Calculated properties

According to PET-OMat-S (machine-learned potential), Ba2TiSnS6 [R-3] has a volume of 24 Å³ per atom. At the mBEEF level, Ba2ScRuO6 [Fm-3m] (remark: not the ground state) shows a formation energy of -2.8 eV per atom. At the r²SCAN level, Y₂Zn₆Mg [P3̄m1] shows a formation energy of -0.3 eV per atom. According to TASK, Sb₂O₃ [P2₁/c] (biaxially strained by -3.6% in the (010) plane, cell otherwise fixed) has a computed smallest direct gap of 3.353 eV. In the lab, Sb2O3 (Pccn) shows an optical gap of 3.32 eV (taking the transition as direct, at an unstated temperature, by diffuse reflectance, on a powder). At the r²SCAN level, Cu₄Zn₃Al [I4/mmm] shows a density of states within about 0.2 eV of the Fermi level of 0.204 states/eV per atom. According to LDA, Mg₇In [Fm3̄m] has a density of states within about 0.2 eV of the Fermi level of 0.407 states/eV per atom. At the r²SCAN level, TiCuAl2 [P4/mmm] shows a formation energy of -0.4 eV per atom. According to r²SCAN, YNbP₂ [R3̄m] has a resistivity times mean free path, ρλ (in the basal plane) of 17.73 10⁻¹⁶ Ω m² and a resistivity times mean free path, ρλ (along c) of 26.72 10⁻¹⁶ Ω m². At the PET-OMat-S (machine-learned potential) level, V₂Ni₃ [I4/mmm] (in the unit cell of V₂Pd₃) (remark: without LO-TO splitting) shows a highest zone-center phonon frequency of 181 cm⁻¹. According to PET-OMat-S+D3(BJ) (machine-learned potential), SeOF2 [P21/m] (at 4 GPa) has a lowest optical phonon at the zone centre (negative if imaginary) of 84.60 cm⁻¹. At the r²SCAN level, ordered ZnS₀.₈Te₀.₂ [R3m] shows a computed band gap of 0.7 eV. According to GGA-PBEsol, ordered AlAs₀.₂Sb₀.₈ [I4̄] has an elastic constant C13 of 42.96 GPa, an elastic constant C33 of 85.05 GPa, an elastic constant C44 of 39.17 GPa, a Poisson's ratio (Hill average) of 0.273, a Vickers hardness (empirical estimate) of 4.604 GPa and a longitudinal speed of sound in a polycrystal of 4.853 km/s. At the RPA@r²SCAN level, L10 PdCu [P4/mmm] shows a formation energy of -0.2 eV per atom. When PdCu (Pm-3m) is measured, the formation enthalpy is -25.3 kJ/mol. According to mBEEF, ZnPt₂In [Cmcm] (remark: doubtful: it includes the strain energy of another functional's geometry) has a formation energy of -0.5 eV per atom. At the PET-OMAD-S (machine-learned potential) level, Zr₄SbC₂As [P6̄m2] shows a volume of 17 Å³ per atom. At the GGA-PBEsol level, AgInGa [Ima2] shows a longitudinal speed of sound in a polycrystal of 3.521 km/s, a transverse speed of sound in a polycrystal of 1.638 km/s and an elastic Debye temperature of 203.3 K.